Computed values

According to DFT-r2SCAN, ScNbRuFe (P4mm) (remark: doubtful: it includes the strain energy of another functional's geometry) has a ΔEf of -0.28 eV per atom.
According to DFT-PBEsol, Mn₂CoNiSi₂ (P-6m2) (SL with (m, n) = (1, 1)) has a crystal density of 7.169 g/cc, a mean nearest-neighbour (NN) spacing of 2.325 Å, a lattice parameter along the a axis of 3.908 Å, a cell parameter along the c axis of 4.967 Å, a mean interatomic distance between cobalt and its 11 nearest neighbouring atoms of 2.469 Å and a mean interatomic distance between nickel and its 11 nearest neighbouring atoms of 2.475 Å.
At the DFT (LDA) level, a sheet of TaS₂ (bilayer, 180° twist, S on top of Ta) shows a density of states within about 0.2 eV of the Fermi energy of 0.756 states/eV per atom.
At the DFT-PBEsol level, AlGaN₂ (P3m1) (SL with (m, n) = (2, 2)) shows a crystal density of 4.744 g/cc, a mean nearest-neighbour (NN) spacing of 1.911 Å, a lattice parameter along the a axis of 3.147 Å, a cell parameter along the c axis of 10.18 Å, a mean interatomic distance between gallium and its 4 nearest neighbouring atoms of 1.938 Å and a mean interatomic distance between aluminum and its 4 nearest neighbouring atoms of 1.905 Å.
At the Stillinger-Weber (force field) level, ZnCdHg₄S₂Te₄ (P3m1) (SL with (m, n) = (1, 1)) shows an elastic stiffness coefficient c44 of 17.12 GPa.
At the MACE-MPA-0 (machine-learned potential) level, TaNbAsP (Pmn2₁) (SL with (m, n) = (2, 2)) shows a ΔEf of -0.75 eV per atom.
In the lab, Li2SrNb2O7 (I4/mmm) shows a volume of 11.76 Å³/atom (diffraction). According to SevenNet-0 (machine-learned potential), Li2SrNb2O7 (I4/mmm) has a volume of 12.4 Å³/atom.
According to GFN1-xTB (tight binding), AlGaAs₂ (P3m1) (SL with (m, n) = (1, 1)) has an arithmetic mean of the Voigt and Reuss shear moduli of 29.41 GPa and an isotropic Young's modulus in the Voigt–Reuss–Hill (VRH) scheme of 76.10 GPa.
At the DFT-PBEsol level, TaVCN (Pmm2) (SL with (m, n) = (2, 2)) shows a crystal density of 10.76 g/cc, a mean nearest-neighbour (NN) spacing of 2.126 Å, a lattice parameter along the a axis of 2.895 Å, a lattice parameter b of 11.04 Å, a cell parameter along the c axis of 4.983 Å and a mean interatomic distance between nitrogen and its 6 nearest neighbouring atoms of 2.164 Å.
According to MACE-MPA-0+D3(BJ) (machine-learned potential), a sheet of SnSiCS (bilayer, 0° twist, Sn atop S) has a binding energy per unit area between the two layers of 0.204 J/m^2.
According to DFT-PBEsol, MgCdO2 (P-4m2) has a volume of 13.9 Å³/atom.
At the DFT-r2SCAN level, ZrTiTa₂W₂ (Pmma) (SL with (m, n) = (1, 1)) shows a volume of 18.0 Å³/atom.
According to DFT-PBE, Pb₄GeCSn₂ (P3m1) (SL with (m, n) = (1, 1)) has a ΔEf of 0.62 eV per atom.
According to DFT-PBEsol, Mn₂Al₂SiGe (P4/nmm) (SL with (m, n) = (2, 2)) has a crystal density of 5.222 g/cc, a mean nearest-neighbour (NN) spacing of 2.465 Å, a lattice parameter along the a axis of 3.822 Å, a cell parameter along the c axis of 11.52 Å, a mean interatomic distance between germanium and its 9 nearest neighbouring atoms of 2.590 Å and a mean interatomic distance between silicon and its 9 nearest neighbouring atoms of 2.549 Å.
At the LAK level, KLaSb (Imm2) shows a density of states within about 0.4 eV of the Fermi energy of 0.476 states/eV per atom.
At the r2SCAN+rVV10 level, a sheet of WSSe (remark: doubtful) shows an ionisation energy of 5.26 eV.
At the MS2 level, Al₃Ga₃P₄As₂ (Cm) (SL with (m, n) = (1, 1)) shows a conduction-band effective mass of 0.29 mₑ.
According to DFT (LDA), VSe₂ (P-3m1) (remark: not the ground state; doubtful: it includes the strain energy of another functional's geometry) has a ΔEf of -0.73 eV per atom.
In experiments on Pt (Fm-3m), the density is 21.4 g/cm³ (fcc, 293 K) and a = 3.924 Å (fcc, 298 K). At the DFT-PBEsol level, Pt shows a crystal density of 21.57 g/cc, a mean nearest-neighbour (NN) spacing of 2.769 Å, a lattice parameter along the a axis of 3.917 Å and a mean interatomic distance between platinum and its 12 nearest neighbouring atoms of 2.769 Å.
At the DFT-HSE06 level, ZnMnSeS (P3m1) (SL with (m, n) = (2, 2)) shows a highest spin magnetic moment among all atomic sites of 4.517 μB.
According to optB88-vdW, Sn₂SSe (P4/mmm) has a ΔEf of -0.54 eV per atom.
At the PBE+D3(BJ) level, a sheet of NbS₂ (two monolayers stacked with a 180° twist, sulfur above sulfur) shows an electron work function of 5.38 eV.
At the MACE-MPA-0 (machine-learned potential) level, NaAgCl₂ (P4/mmm) (SL with (m, n) = (1, 1)) shows a K0 of 31 GPa.
According to DFT-PBE, Pb₂Sn₂S₂TeSe (Pm) (SL with (m, n) = (1, 1)) has a crystal density of 6.575 g/cc, a mean nearest-neighbour (NN) spacing of 2.921 Å, a lattice parameter along the a axis of 7.514 Å, a lattice parameter b of 4.327 Å, a cell parameter along the c axis of 7.585 Å and a ∠(a, c) of the conventional cell of 109.1 deg.
At the revPBE level, Cu3Au-type Ni₃Pt (remark: doubtful: it includes the strain energy of another functional's geometry) shows a ΔEf of -0.07 eV per atom.
When HfO2 (phase not stated) is measured, the band gap is 6.0 eV (gate dielectric). At the DFT-PBE level, anatase HfO₂ shows a calculated E_gap of 4.44 eV.
At the DFT-PBE level, ZrTi₂VSi₂Ge₂ (Pmmm) (SL with (m, n) = (2, 2)) shows a ΔEf of -0.42 eV per atom.
At the LAK level, BaCaNb₂O₆ (Amm2) shows a calculated E_gap of 0.00 eV.
According to DFT-PBE, a sheet of HfSeTe (two layers, turned 180°, Te over Te) (remark: doubtful) has an electron work function of 4.87 eV.
According to GLLB-SC, Zn4S3Se (Cm) has a conduction-band effective mass of 0.18 mₑ.
According to PBE+D3(BJ), a sheet of SnSb₂Se₂Te₂ (parallel-stacked bilayer, Te on top of Te) has a binding energy per unit area between the two layers of 0.258 J/m^2.
According to DFT (LDA), WMoSeSTe₂ (P3m1) (SL with (m, n) = (1, 1)) has a conduction-band effective mass of 0.51 mₑ.